{"formula": "ScAgSSe", "sg": "R3m", "xc": "r²SCAN", "formation energy per atom [eV atom⁻¹]": -1.4}
{"formula": "cubic boron phosphide", "case": "-1% uniaxial deformation along [110]", "experiment": "unstrained BP (F-43m): volume 11.77 Å³/atom (diffraction)", "xc": "PET-MAD-S 1.6 (machine-learned potential)", "atomic volume [Å3/atom]": 12}
{"formula": "YAP (yttrium orthoaluminate)", "case": "+1.2% uniaxial deformation along [100]", "experiment": "unstrained YAlO3 (orthorhombic, Pnma): refractive index 1.938 (single crystal, at 589 nm, birefringent)", "xc": "HSE06+BSE", "589 nm refractive index with excitonic contributions included": 2.031}
{"formula": "monoclinic SrTiF5", "sg": "C2/c, #15", "case": "P = 4.5 GPa", "xc": "PBEsol+DMFT", "largest long-lived d-shell local moment in the paramagnetic state [μ_B]": 0.983, "largest instantaneous d-electron local moment [μ_B]": 1.220}
{"formula": "orthorhombic ordered KCuSe0.25S0.75", "sg": "Imm2, #44", "case": "ε_biax = -1.2% in the (010) plane", "xc": "PBEsol", "lowest optical-branch frequency at the BZ center (negative for an imaginary mode) [cm^-1]": 58.48}
{"formula": "monoclinic ordered Hf0.5Ti0.5SeTe", "sg": "Pm, #6", "xc": "HSE06+D3(BJ)", "density of states within about 0.2 eV of the Fermi energy [states/eV per atom]": 0.191}
{"formula": "Ti2Ag4Ni2B", "sg": "I4/mmm", "xc": "HSE06", "net magnetic moment μ [Bohr magnetons per atom]": 0.5}
{"formula": "La2PtSn3", "sg": "Imm2", "xc": "LDA", "remark": "doubtful: it includes the strain energy of another functional's geometry", "formation energy per atom [eV atom⁻¹]": -0.8}
{"formula": "hexagonal ordered RbCd0.5Zn0.5As", "sg": "P-6m2, #187", "xc": "r²SCAN", "formation energy per atom [eV atom⁻¹]": -0.5}
{"formula": "rhombohedral Ge4C", "sg": "R3m, #160", "case": "ε_biax = +3% in the (0001) plane", "xc": "r²SCAN", "a [Å]": 3.832, "c-axis lattice parameter [Å]": 45.63, "crystal density [g/cm³]": 5.193, "mean nearest-neighbour distance [Å]": 2.210, "minimum first-shell coordination distance d_min of Ge [Å]": 1.985, "first-shell Ge bond distance (max.) [Å]": 2.454}
{"formula": "L12 Pt3Sn", "sg": "Pm-3m", "case": "+1% biaxial strain in the (001) plane", "experiment": "unstrained Pt3Sn (Pm-3m): volume 16.00 Å³/atom (diffraction)", "xc": "PET-OMat-S (machine-learned potential)", "atomic volume [Å3/atom]": 17}
{"formula": "orthorhombic W2AlNi", "sg": "Pmm2, #25", "xc": "PBEsol", "formation energy per atom [eV atom⁻¹]": 0.1}
{"formula": "tetragonal TaNi2Al3", "sg": "P4/mmm, #123", "xc": "PBEsol", "density of states within about 0.2 eV of the Fermi energy [states/eV per atom]": 0.388, "shear modulus (VRH average) [GPa]": 87.73, "Hill Young's modulus EH [GPa]": 224.9, "C11 [GPa]": 288.6, "C12 [GPa]": 99.19, "C13 [GPa]": 140.2}
{"formula": "monoclinic Zr2CoNi", "sg": "P21/m, #11", "case": "P = 4 GPa", "xc": "PET-OMAD-S (machine-learned potential)", "lowest optical-branch frequency at the BZ center (negative for an imaginary mode) [cm^-1]": 108.3}
{"formula": "rhombohedral ordered Mg0.5Hg0.5Se0.75Te0.25", "sg": "R3m, #160", "case": "ε_biax = -2% in the (11-20) plane", "xc": "r2SCANh", "atomic volume [Å3/atom]": 29}
{"formula": "CsInMo2O8", "sg": "P-3m1", "xc": "HSE06", "computed Eg^dir [eV]": 5.889}
{"formula": "tetragonal Fe4Al3", "sg": "I4/mmm, #139", "xc": "PBEsol+DMFT", "largest long-lived d-shell local moment in the paramagnetic state [μ_B]": 1.551, "largest instantaneous d-electron local moment [μ_B]": 2.204, "quasi-particle mass in units of the bare band mass": 3.683}
{"formula": "cubic Zr4GaN3", "sg": "Pm-3m, #221", "xc": "r²SCAN", "atomic volume [Å3/atom]": 14}
{"formula": "NiAs-type titanium monosulfide", "case": "ε_biax = -0.8% in the (10-10) plane", "xc": "HSE06", "average band velocity magnitude at EF [10⁵ m/s]": 3.439, "energy relative to the unstrained structure [meV atom⁻¹]": 1.148, "mean biaxial stress (tension positive) [GPa]": -1.845}
{"formula": "rhombohedral ZnAlAsSe", "sg": "R3m, #160", "case": "ε_biax = -1.5% in the (0001) plane", "xc": "PET-OMAD-S (machine-learned potential)", "energy relative to the unstrained structure [meV atom⁻¹]": 4.529, "mean biaxial stress (tension positive) [GPa]": -2.170}
{"formula": "cubic Cd2Si", "sg": "Fm-3m, #225", "xc": "HISS", "remark": "without LO-TO splitting", "highest optical phonon frequency at Γ [cm^-1]": 183}
{"formula": "monoclinic Sn4AsSbBr2", "sg": "P2/m, #10", "xc": "r²SCAN", "atomic volume [Å3/atom]": 30}
{"formula": "Rb2MgCdF6", "sg": "Fm-3m", "xc": "r²SCAN", "remark": "without LO-TO splitting", "highest optical phonon frequency at Γ [cm^-1]": 496}
{"formula": "monoclinic PbSn2ZnS4", "sg": "Cm, #8", "case": "ε_biax = -3% in the (100) plane", "xc": "PET-MAD-S 1.6 (machine-learned potential)", "atomic volume [Å3/atom]": 25}
{"formula": "tetragonal YbNi2Si2", "sg": "I4/mmm, #139", "case": "ε_biax = +1.5% in the (100) plane", "xc": "PBEsol", "lowest optical-branch frequency at the BZ center (negative for an imaginary mode) [cm^-1]": 127.5}
{"formula": "RbTcO4", "sg": "I41/a", "case": "on the lattice of KTcO4", "xc": "LDA", "computed electronic band gap [eV]": 3.2}
{"formula": "orthorhombic lanthanum scandate", "experiment": "static permittivity 30 (298 K)", "xc": "r2SCAN+D3(BJ)-ATM", "εs": 29}
{"formula": "tetragonal Na3H2F", "sg": "I4/mmm, #139", "xc": "SevenNet-0 (machine-learned potential)", "remark": "without LO-TO splitting", "highest optical phonon frequency at Γ [cm^-1]": 818}
{"formula": "rhombohedral ordered Cd0.75Zn0.25S0.25Te0.75", "sg": "R3m, #160", "xc": "HSE06", "remark": "without LO-TO splitting", "highest optical phonon frequency at Γ [cm^-1]": 269}
{"formula": "tetragonal LaAgOSe", "sg": "P4/nmm, #129", "xc": "r2SCAN+D3(BJ)-ATM", "εs": 21}
{"formula": "orthorhombic ordered CaCd0.5Zn0.5Se2", "sg": "Amm2, #38", "xc": "HSE06", "computed electronic band gap [eV]": 2.5}
{"formula": "trigonal ordered LiBa0.5Ca0.5Sb", "sg": "P-3m1, #164", "xc": "HSE06", "formation energy per atom [eV atom⁻¹]": -1.1}